Calculated properties

[AM05] diamond cubic Si: onset of strong absorption (10 per μm) = 2.555 eV, reflectance at 589 nm = 41.18 %, refractive index at 589 nm = 4.582, extinction coefficient at 589 nm = 0.000, refractive index at 193 nm = 0.790, extinction coefficient at 193 nm = 2.632 [experimental value: refractive index = 3.42 (infrared)]
[MACE-MPA-0 (machine-learned potential)] Fe4CoSn2 intermetallic [#166]: elastic constant C44 = 43.42 GPa, Poisson's ratio (Hill average) = 0.343, longitudinal speed of sound in a polycrystal = 4.859 km/s, transverse speed of sound in a polycrystal = 2.375 km/s, elastic Debye temperature = 330.1 K
[HSE06 hybrid DFT] Li12As2BiP [Imm2], -3.6% uniaxial strain along [010], other dimensions held: calculated smallest direct gap = 1.934 eV
[GGA-PBEsol] TiTa2Mo4 [C2/m]: density of states within about 0.2 eV of the Fermi level = 0.722 states/eV per atom
[EAM (force field)] FePdNi intermetallic [#12] (remark: doubtful: it relaxed to a cell whose proportions differ from the given one's by over 8%): shear modulus (Hill average) = 38.53 GPa, Young's modulus (Hill average) = 106.6 GPa, Poisson's ratio (Hill average) = 0.384, longitudinal speed of sound in a polycrystal = 4.588 km/s, transverse speed of sound in a polycrystal = 1.993 km/s, elastic Debye temperature = 287.9 K
[r²SCAN+D3(BJ)] SiP2O6F2 [#147], ε_biax = +0.75% in the (0001) plane: energy relative to the unstrained cell = 0.367 meV/atom, mean in-plane stress, positive in tension = 1.057 GPa
[r2SCAN meta-GGA] Cu2MnSnS4 [Aem2]: calculated band gap = 0.0 eV [experimental value: Cu2MnSnS4 (stannite, I-42m): band gap = 1.59 eV (direct)]
[N12] Mo3CAs [Cmcm]: volume = 13 Å³ per atom
[TM] Mn2RuGa intermetallic [#123], external pressure of 4 GPa: density of states within about 0.4 eV of the Fermi level = 0.626 states/eV per atom, largest spin moment on one atom = 3.133 μB
[BEEF-vdW] Ti3Pd5 intermetallic [#123]: volume = 16 Å³ per atom
[DFT-LDA] Ba2Ag2ZnO2Se2 [#139]: calculated smallest direct gap = 0.442 eV
[PET-OMat-S (machine-learned potential)] Ga7As6Sb [#160]: volume = 25 Å³ per atom
[r²SCAN+D3(BJ)] C11H7AuIN [P-1], at 4 GPa: volume = 11 Å³ per atom [experimental value: C11H7AuIN (P-1) at ambient pressure: volume = 13.35 Å³/atom (296 K, diffraction)]
[PET-MAD-S 1.6 (machine-learned potential)] TaW4Cr4 [I4/mmm], at 6 GPa: volume = 14 Å³ per atom
[r2SCAN meta-GGA] AgCuAu3Sn3 [P3m1], -3% biaxial strain in the (10-10) plane (remark: doubtful): energy relative to the unstrained cell = 9.090 meV/atom
[mBEEF] barium palladium oxide (BaPd2O4) [#11]: hole mass (harmonic mean over directions) = 0.993 m_e
[MS2] beta-Nb2C, [11-20], [1-100] shear strain component = +3.38%: density of states within about 0.2 eV of the Fermi level = 0.422 states/eV per atom
[SevenNet-0 (machine-learned potential)] indium sulfide (In3S4) [#227], ε_biax = -1% in the (001) plane: volume = 25 Å³ per atom [experimental value: unstrained In3S4 (Fd-3m): volume = 22.02 Å³/atom (diffraction)]
[r2SCAN meta-GGA] copper nickel oxide (CuNiO2) [#98], ε_biax = +2% in the (100) plane (remark: doubtful): energy relative to the unstrained cell = 5.434 meV/atom
[MACE-MPA-0 (machine-learned potential)] Zr6FeNi intermetallic [#139]: bulk modulus = 108 GPa
[DFT-LDA] AgCo2Sn4 intermetallic [#166]: energy of formation = 0.0 eV per atom
[HSE03] WC2 [R-3m], on the lattice of WB2: calculated band gap = 0.0 eV
[PET-OMat-S (machine-learned potential)] Ti2Nb2RuAl7 intermetallic [#44] (remark: without LO-TO splitting): top optical phonon = 357 cm⁻¹
[PET-OMat-S (machine-learned potential)] TiCo5Pt4 intermetallic [#123]: elastic constant C11 = 118.1 GPa, elastic constant C12 = 242.8 GPa, elastic constant C13 = 151.2 GPa, elastic constant C33 = 264.4 GPa, elastic constant C44 = 97.84 GPa